At the DFT (PBE) level, a sheet of WReO$_6$ (+4.8% biaxial strain in its plane) (remark: without LO-TO splitting) shows a top zone-centre optical mode of 1031 1/cm.

According to PW91, TiIn (#123) (remark: without LO-TO splitting) has a top zone-centre optical mode of 227 1/cm.

In experiments on RbF (Fm-3m), the highest zone-centre phonon is 156 cm⁻¹ (far-infrared reflection). At the DFT (PBE) level, B1 RbF (remark: without LO-TO splitting) shows a top zone-centre optical mode of 134 1/cm.

According to MACE-MPA-0 (machine-learned potential), GdLaRu$_4$Si$_4$ (#65) (remark: without LO-TO splitting) has a top zone-centre optical mode of 360 1/cm.

According to DFT (PBE), Ga2S2Se (Imm2) (+1.2% biaxial strain in the (100) plane) (remark: without LO-TO splitting) has a top zone-centre optical mode of 327 1/cm.

As measured, ZrO2 (P21/c) has a highest zone-centre phonon of 753 cm⁻¹ (monoclinic, powder, Raman spectroscopy). According to MACE-MPA-0 (machine-learned potential), monoclinic ZrO$_2$ (remark: without LO-TO splitting) has a top zone-centre optical mode of 683 1/cm.

According to PET-OMAD-S (machine-learned potential), CSi3 (P3m1) (remark: without LO-TO splitting) has a top zone-centre optical mode of 698 1/cm.

According to DFT (PBEsol), Ca$_2$TiSnO$_6$ (#123) (remark: without LO-TO splitting) has a top zone-centre optical mode of 845 1/cm.

At the MACE-MPA-0 (machine-learned potential) level, SnGe3Si2N8 (Pm) (remark: without LO-TO splitting) shows a top zone-centre optical mode of 907 1/cm.

According to DFT (PBEsol), Li$_2$GaAlO$_4$ (#12) (remark: without LO-TO splitting) has a top zone-centre optical mode of 633 1/cm.

According to DFT (PBE), CaInAs (#194) (remark: without LO-TO splitting) has a top zone-centre optical mode of 207 1/cm.

According to DFT (PBE), PtAl$_2$ (#139) (remark: without LO-TO splitting) has a top zone-centre optical mode of 424 1/cm.

According to DFT (PBE), IrCoAgAl (#216) (remark: without LO-TO splitting) has a top zone-centre optical mode of 259 1/cm.

According to PET-OMat-S (machine-learned potential), NiCuAl3 (I4mm) (remark: without LO-TO splitting) has a top zone-centre optical mode of 289 1/cm.

According to DFT (PBE), Hf$_3$InN$_4$ (#221) (remark: without LO-TO splitting) has a top zone-centre optical mode of 458 1/cm.

According to DFT (PBEsol), Ag5BiS4Cl2 (Amm2) (remark: without LO-TO splitting) has a top zone-centre optical mode of 297 1/cm.

According to SevenNet-l3i5+D3(BJ) (machine-learned potential), Hf$_2$SnSiO$_8$ (#119) (remark: without LO-TO splitting) has a top zone-centre optical mode of 930 1/cm.

According to DFT (PBE), Co2NiSi6 (I4/mmm) (-1.2% biaxial strain in the (001) plane) (remark: without LO-TO splitting) has a top zone-centre optical mode of 392 1/cm.

In experiments on Sn (I41/amd), the highest zone-centre phonon is 125.1 cm⁻¹ (beta-Sn, body-centred tetragonal, 300 K, Raman scattering). At the PBE+D3(BJ) level, white tin (Sn) (remark: without LO-TO splitting) shows a top zone-centre optical mode of 128 1/cm.

According to DFT (r2SCAN), Pd$_3$Al (#221) (on the lattice of Ni3Al) (remark: without LO-TO splitting) has a top zone-centre optical mode of 429 1/cm.

According to MACE-MPA-0 (machine-learned potential), Ba$_2$ZrSnO$_6$ (#123) (remark: without LO-TO splitting) has a top zone-centre optical mode of 687 1/cm.

At the DFT (r2SCAN) level, rock-salt YSb (Fm-3m) (remark: without LO-TO splitting) shows a top zone-centre optical mode of 159 1/cm.

According to MACE-MPA-0 (machine-learned potential), HfZrTiN$_3$ (#156) (remark: without LO-TO splitting) has a top zone-centre optical mode of 509 1/cm.

In experiments on unstrained GaN (P63mc), the highest zone-centre phonon is 692 cm⁻¹ (300 K, inelastic x-ray scattering). According to DFT (PBE), wurtzite GaN (P63mc) (+2% biaxial strain in the (0001) plane) (remark: without LO-TO splitting) has a top zone-centre optical mode of 639 1/cm.

According to SevenNet-0 (machine-learned potential), Li2TaSe2 (P-4m2) (remark: without LO-TO splitting) has a top zone-centre optical mode of 484 1/cm.

According to DFT (PBE), SnSiO$_4$ (#109) (on the lattice of SnGeO4) (remark: without LO-TO splitting) has a top zone-centre optical mode of 736 1/cm.

According to DFT (PBEsol), InLiO (#123) (remark: without LO-TO splitting) has a top zone-centre optical mode of 368 1/cm.

At the PET-OMat-S (machine-learned potential) level, Pb2SeTe (R-3m) (+1% biaxial strain in the (0001) plane, other dimensions held) (remark: without LO-TO splitting) shows a top zone-centre optical mode of 114 1/cm.

At the PET-MAD-S 1.6 (machine-learned potential) level, In$_3$NP$_2$ (#156) (remark: without LO-TO splitting) shows a top zone-centre optical mode of 516 1/cm.

At the PET-MAD-S 1.6 (machine-learned potential) level, NbSiC2 (P3m1) (remark: without LO-TO splitting) shows a top zone-centre optical mode of 826 1/cm.

At the MACE-MPA-0 (machine-learned potential) level, Li$_6$MnCl$_8$ (#225) (remark: without LO-TO splitting) shows a top zone-centre optical mode of 388 1/cm.

At the MACE-MPA-0 (machine-learned potential) level, MnPtNi$_2$ (#12) (remark: without LO-TO splitting) shows a top zone-centre optical mode of 241 1/cm.